PET-OMat-S (machine-learned potential) predicts that HfZr5N6 (space group P4/mmm, No. 123) has an energy of formation of -1.82 eV/atom.

r²SCAN predicts that Ti3Ag (space group Pm-3n, No. 223) (-3% biaxial strain in the (001) plane) has a density of 6.488 g/cm³, a mean distance to the nearest neighbour of 2.573 Å, a shortest distance from Ti to its first shell of neighbours of 2.447 Å, a longest distance from Ti to its first shell of neighbours of 3.162 Å and a strain normal to the (001) plane of 2.211 %.

SevenNet-l3i5 (machine-learned potential) predicts that NbWMo4 (space group Cmmm, No. 65) (remark: without LO-TO splitting) has a top optical phonon of 214 cm-1.

PET-OMAD-S (machine-learned potential) gives CaRhAl4Si2 (space group P4/mmm, No. 123) a bulk modulus of 87 GPa.

mTASK gives K3Ga3S3Te2Se (space group P31m, No. 157) (on the lattice of Tl3Ga3S3Te2Se) (remark: doubtful: a control may not isolate what it is meant to, or may not be quite as described) a theoretical band gap of 1.36 eV.

HSE06 predicts that BaBi2Al2O7 (space group R32, No. 155) (-1.5% biaxial strain in the (0001) plane) has a lowest optical phonon at the zone centre (negative if imaginary) of 37.31 cm⁻¹.

vdW-DF3-opt1 predicts that ordered Mg0.25Zn0.75Se0.5Te0.5 (space group Amm2, No. 38) has a volume of 26.4 Å³/atom.

HSE06 predicts that KErS2 (space group R-3m) (remark: not the ground state) has a largest spin moment on one atom of 2.998 μB.

PBEsol+SOC predicts that RuRh4Ti5 (space group P4/mmm, No. 123) has a density of states within about 0.2 eV of the Fermi level of 1.197 states/eV per atom.

SevenNet-l3i5 (machine-learned potential) predicts that La2Rh4NiPtB2 (space group I4/mmm, No. 139) (remark: without LO-TO splitting) has a top optical phonon of 575 cm-1.

PET-OMat-S (machine-learned potential) predicts that CaMg2Pt3 (space group P4/mmm) (on the lattice of CaMg2Au3) has a lowest optical phonon at the zone centre (negative if imaginary) of 49.69 cm⁻¹.

r²SCAN predicts that Ca3SbBr3 (space group Pm-3m, No. 221) (remark: doubtful: two programs disagree under PBEsol) has a mean lattice thermal conductivity at 300 K of 2.354 W/(m K) and a mean lattice thermal conductivity at 300 K with a single isotope of each element of 2.383 W/(m K).

mBEEF gives CaScAu2Pb2 (space group P-3m1, No. 164) an energy of formation of -0.66 eV/atom.

In the lab, unstrained Sn (I41/amd) shows a volume of 27.05 Å³/atom (diffraction). MACE-MPA-0 (machine-learned potential) predicts that hexagonal diamond Sn (space group P63/mmc, No. 194) (-1% biaxial strain in the (0001) plane) has a volume of 35.1 Å³/atom.

r²SCAN gives AlGa3N4 (space group P-43m) a mean lattice thermal conductivity at 300 K of 129.1 W/(m K) and a mean lattice thermal conductivity at 300 K with a single isotope of each element of 143.5 W/(m K).

PBEsol predicts that ZrMn4Cu (space group F-43m, No. 216) has a bulk modulus of 223 GPa.

LDA predicts that RuAl2 (space group Fddd) (+0.75% uniaxial strain along [010]) has an energy relative to the unstrained cell of 0.729 meV/atom and a uniaxial stress, positive in tension of 2.309 GPa.

TM predicts that Ca4PbO5 (space group I4/m, No. 87) (remark: doubtful) has a hole mass (harmonic mean over directions) of 0.483 m_e.

As measured, unstrained Sr2TiO4 (I4/mmm) has an electronic permittivity of 4.5 (powder, infrared reflectivity fit). r2SCAN+D3(BJ)-ATM gives Ruddlesden-Popper Sr2TiO4 (space group I4/mmm) (+2.4% shear strain between [110] and [001]) a lowest optical phonon at the zone centre (negative if imaginary) of 119.7 cm⁻¹, a mean electronic relative permittivity of 4.556 and a long-wavelength refractive index (mean over directions) of 2.135.

PBEsol predicts that Ca3PBr3 (space group Pm-3m) has a hole mass (harmonic mean over directions) of 0.377 m_e, a shear modulus (Hill average) of 25.76 GPa, a Young's modulus (Hill average) of 63.63 GPa, an elastic constant C11 of 95.27 GPa and an elastic constant C12 of 12.44 GPa.

r2SCAN+SOC predicts that WMoRhAl9 (space group P312) has a volume of 14.9 Å³/atom.

PBEsol predicts that PdIn2 (space group I4/mcm, No. 140) (-1.6% biaxial strain in the (100) plane) has a lowest optical phonon at the zone centre (negative if imaginary) of 76.46 cm⁻¹.

PBEsol predicts that RbK4AuSb2 (space group R-3m, No. 166) (remark: doubtful) has a mean electronic relative permittivity of 7.009 and a long-wavelength refractive index (mean over directions) of 2.647.

vdW-DF-C09 predicts that Mg4La (space group I4/m) has a density of states within about 0.2 eV of the Fermi level of 0.477 states/eV per atom.